Crystal	Space group	System	experiment	Theory	Remark	Result
MgLa2HfO6	R-3	-	-	GGA-PBEsol	without LO-TO splitting	top optical phonon 715 cm-1
18R-ZnS	-	-	-	B1WC	-	median energy of the optical transitions 7.465 eV
PdCoGeSi3	R3m	-	-	r2SCAN-L	-	energy of formation -0.17 eV/atom
Ag4Li	Immm	-	-	SevenNet-l3i5 (machine-learned potential)	-	energy of formation -0.11 eV/atom
ordered Sn0.4375Ge0.4375Si0.125	P3m1	-3% biaxial strain in the (10-10) plane, other dimensions held	-	r²SCAN	-	mean distance to the nearest neighbour 2.497 Å; shortest distance from Si to its first shell of neighbours 2.344 Å; longest distance from Si to its first shell of neighbours 2.573 Å
PtVNb2	P42/mmc	spins ferromagnetic	-	GGA-PBEsol	-	net moment 0.07 μB/atom
ZrLiNaF6	P312	on the lattice of NaLiTiF6	-	r²SCAN	doubtful	hole mass (harmonic mean over directions) 2.173 m_e
C4OS5	Pc	at 8 GPa	-	r2SCAN+D4	-	calculated smallest direct gap 1.457 eV
Ru4MnGe3	I4/mmm	-	-	optB88-vdW	-	calculated band gap 0.00 eV
TaNaF6	Fm-3m	+2% biaxial strain in the (111) plane	unstrained TaNaF6 (Fm-3m): a = 8.28 Å (powder X-ray diffraction)	HSE	-	lattice constant a 8.451 Å; density 3.503 g/cm³; mean distance to the nearest neighbour 1.958 Å; shortest distance from Ta to its first shell of neighbours 1.907 Å; longest distance from Ta to its first shell of neighbours 1.907 Å; strain normal to the (111) plane -2.694 %
Cs2AgAuTe2	P-6m2	-	-	vdW-DF3-opt1	-	energy of formation -0.68 eV/atom
C12H28NiP2Se4	P21/c	-	volume = 10.85 Å³/atom (100 K, diffraction)	r2SCAN+rVV10	-	volume 10.5 Å³/atom
K2InBr4Cl	I4mm	-	-	r²SCAN	-	calculated band gap 3.19 eV
Cu6S5Se	R3m	-	-	PET-OMAD-S (machine-learned potential)	without LO-TO splitting	top optical phonon 325 cm-1
Ni3CaSi2	P6/mmm	+1% biaxial strain in the (10-10) plane	-	PET-OMat-S (machine-learned potential)	-	volume 14.2 Å³/atom
In2CN2O2	P-3m1	-	-	r²SCAN	-	bulk modulus 148 GPa